Simulation summary

According to PET-MAD-S 1.6 (machine-learned potential), HfSb2 (P4/nmm) has a formation energy of -0.40 eV/atom.

According to mTASK, Al2SeSBrCl (Pm) (1/1 SL) has an onset of strong absorption (10 per μm) of 6.697 eV, a reflectance at 589 nm of 8.487 %, a refractive index at 589 nm of 1.822, an extinction coefficient at 589 nm of 0.000, a refractive index at 193 nm of 2.383 and an extinction coefficient at 193 nm of 0.092.

According to DFT (LDA), Mg2TaPt3 (P4/mmm) has a density of states within about 0.4 eV of the Fermi level of 0.416 states/eV per atom.

According to DFT-r2SCAN, the Hf-Zr-Cu-Sn compound HfZrCu2Sn4 (P4mm) has a calculated band gap of 0.00 eV.

According to DFT-PBEsol, the Nb-Co compound Nb2Co (I4/mcm) has a density of states within about 0.4 eV of the Fermi level of 1.001 states/eV per atom.

At the DFT-r2SCAN level, the Cu-Ag-Cd compound CuAgCd10 (P4/mmm) (2/2 SL) shows a formation energy of 0.04 eV/atom.

At the DFT-HSE06 level, hcp Ag (P63/mmc) shows an elastic constant C33 of 143.6 GPa, an elastic constant C44 of 21.62 GPa, a Poisson's ratio (Hill average) of 0.359, a longitudinal speed of sound in a polycrystal of 3.516 km/s, a transverse speed of sound in a polycrystal of 1.649 km/s and an elastic Debye temperature of 211.9 K. In experiments on Ag (Fm-3m), the longitudinal speed of sound is 3650 m/s (298 K) and the transverse speed of sound is 1600 m/s. In experiments on Ag (fcc, Fm-3m), the Poisson's ratio is 0.37 (298 K) and the Debye temperature is 225 K.

According to DFT-HSE06, Zr2PtCo3Si2Ge2 (Pm) (2 + 2 superlattice) has a formation energy of -0.60 eV/atom.

At the DFT-HSE06 level, ε-Cu3Sn (Pmmn) shows a calculated band gap of 0.00 eV. As measured, Cu3Sn (Cmcm) has a band gap of 0 eV (metallic, no gap).

According to HSEsol, the Ag-Ga compound Ag2Ga (Cmcm) has a volume of 16.5 Å³/atom.

At the DD-RSH-CAM level, the potassium scandium indium oxide K2ScInO4 (P-6m2) (2/2 SL) shows a median energy of the optical transitions of 11.34 eV.

According to DFT-r2SCAN, the Ag-Cu compound AgCu (Cmmm) has a density of states within about 0.4 eV of the Fermi level of 0.271 states/eV per atom.

According to DFT-r2SCAN, CsSbTe2 (R3m) (remark: doubtful) has a hole mass (harmonic mean over directions) of 1.424 m_e.

According to DFT-r2SCAN, the calcium palladium tin silicide CaPd2SnSi (I4mm) has a density of states within about 0.4 eV of the Fermi level of 0.479 states/eV per atom.

At the DFT-PBEsol level, the cobalt nickel iridium silicide CoNiIr4Si4 (P-3m1) (1/1 SL) shows a volume of 13.2 Å³/atom.

According to AM05, the titanium niobium silicide Ti3Nb3Si2 (Pmm2) (1/1 SL) has a volume of 15.8 Å³/atom.